First-principles data

With DFT (PBEsol), we obtain for monoclinic AgCu₃Ni in No. 8 a volume per atom of 12.2 A^3/atom.
With HSE06 hybrid DFT, we obtain for orthorhombic CoMn in No. 51 (biaxially strained by +1% in the (001) plane) a calculated bandgap energy of 0.00 eV.
Calculations on rhombohedral HfZnO₃ in No. 161 with r2SCANh yield a calculated bandgap energy of 5.16 eV.
With B3LYP, we obtain for orthorhombic SnLi₂Se₃ in No. 44 a wavenumber of the lowest-lying optical phonon at the Brillouin zone centre (negative if imaginary) of 59.54 cm-1.
Calculations on hexagonal SnScN in No. 187 with r2SCAN meta-GGA yield a mass density of 5.637 g/cm^3, a nearest-neighbor distance averaged over all atoms of 2.398 Å, a unit-cell parameter a of 3.345 Å, a lattice parameter c of 10.80 Å and a mean first-shell distance at the Sn site of 3.119 Å.
With r2SCAN meta-GGA, we obtain for tetragonal ZnPdV₄ in No. 123 (at the lattice parameters of V₄NiZn) an electronic DOS in a window of about ±0.2 eV centered on the Fermi energy of 0.896 states/eV per atom.
Calculations on tetragonal CuBa₄LiC₂O₁₀ in No. 121 with DFT (PBEsol) yield a volume per atom of 13.7 A^3/atom.
Calculations on Hf4ZrTiN4 in P2/m with rev-vdW-DF2 yield an electronic DOS in a window of about ±0.4 eV centered on the Fermi energy of 0.487 states/eV per atom.
With DFT-LDA, we obtain for In4NSb3 in Amm2 an electronic DOS in a window of about ±0.2 eV centered on the Fermi energy of 0.316 states/eV per atom.
With HSE06 hybrid DFT, we obtain for tetragonal HfSc₂Mg in No. 123 an electronic DOS in a window of about ±0.2 eV centered on the Fermi energy of 0.674 states/eV per atom, a ⟨vF⟩ of 3.070 10⁵ m/s, a G_VRH of 40.59 GPa, a polycrystalline Young's modulus (Hill) of 100.0 GPa, a C11 of 136.7 GPa and a C12 of 6.16 GPa.
With vdW-DF-C09, we obtain for rhombohedral OsRbF₆ in No. 166 a volume per atom of 15.7 A^3/atom.
With HSEsol, we obtain for tetragonal LaEu₄Ba in No. 123 a net magnetization of 5.06 μB per atom.
With HSE06 hybrid DFT, we obtain for trigonal Al₃Co₂ in No. 164 a volume per atom of 13.2 A^3/atom.
With r2SCAN meta-GGA, we obtain for triclinic ScSe₂ in No. 2 a volume per atom of 24.5 A^3/atom.
Calculations on rhombohedral Ca₂NBr in No. 166 with DFT (PBEsol) yield a volume per atom of 19.9 A^3/atom.
Calculations on rhombohedral YSbO₃ in No. 160 with LAK yield a volume per atom of 18.1 A^3/atom.
Calculations on CaCu2Si in R-3m with r2SCAN meta-GGA yield an enthalpy of formation of -0.33 eV per atom.
With HSE06 hybrid DFT, we obtain for quaternary Heusler AlCoFeTi a calculated bandgap energy of 1.42 eV.
Calculations on hexagonal ReHfSe₂Te₂ in No. 187 with HSE06 hybrid DFT yield an electronic DOS in a window of about ±0.2 eV centered on the Fermi energy of 0.317 states/eV per atom.
With WC, we obtain for MoIr3 in P63/mmc an electronic DOS in a window of about ±0.2 eV centered on the Fermi energy of 0.598 states/eV per atom.
With DFT (PBEsol), we obtain for Sr3AsP in Pmmn a volume per atom of 31.2 A^3/atom.
With r2SCAN meta-GGA, we obtain for trigonal Zn₄S₃Te in No. 156 a wavenumber of the lowest-lying optical phonon at the Brillouin zone centre (negative if imaginary) of 42.13 cm-1, an orientation-averaged phonon thermal conductivity at room temperature of 10.30 W/m·K, a lattice thermal conductivity perpendicular to the c axis at room temperature of 11.49 W/m·K, a c-axis component of the lattice thermal conductivity tensor at room temperature of 7.930 W/m·K and a Tr(κL)/3 at room temperature with zero isotopic mass variance of 10.72 W/m·K.
Calculations on cinnabar HgTe (biaxially strained by +2% in the (112̄0) plane) with r2SCAN meta-GGA yield a volume per atom of 33.8 A^3/atom. Experimentally, unstrained HgTe (F-43m) has a volume of 33.85 Å³/atom (diffraction).
Calculations on monoclinic Sr₃Ba₃S₂Se₄ in No. 5 with DFT (PBEsol) yield an enthalpy of formation of -2.09 eV per atom.
Calculations on monoclinic Ge₄S₂SeTe in No. 8 with HLE16 yield a calculated bandgap energy of 0.73 eV.
Calculations on trigonal Ca₂SrAs₂ in No. 164 (at the lattice parameters of SrCa₂P₂) with DD-r2SCANH yield a calculated bandgap energy of 2.52 eV.
With DFT (PBEsol), we obtain for KInS2 in I-4m2 a zero-frequency electronic refractive index (directional average) of 2.234.
With DFT (PBEsol), we obtain for hexagonal NiCu₃ in No. 194 (at the lattice parameters of Cu₃Al) an intrinsic resistivity at 300 K of 4.7 μΩ·cm. In experiments on unstrained Cu0.75Ni0.25 (alloy, Fm-3m), the resistivity is 30.6 μΩ cm (polycrystal, 293 K, annealed, nominal composition).
With r2SCAN meta-GGA, we obtain for rhombohedral Zn₃Hg₄Se₂Te₅ in No. 160 (biaxially strained by +2.4% in the (112̄0) plane) a calculated bandgap energy of 0.00 eV.
Calculations on orthorhombic HgNa₂SiS₂Se₂ in No. 42 with DFT-LDA yield a volume per atom of 25.0 A^3/atom.
With HSE06 hybrid DFT, we obtain for trigonal Al₂Ga₂P₃Sb in No. 156 a volume per atom of 22.4 A^3/atom.
With DFT (PBEsol), we obtain for trigonal SnGeC in No. 156 an electronic DOS in a window of about ±0.4 eV centered on the Fermi energy of 0.348 states/eV per atom.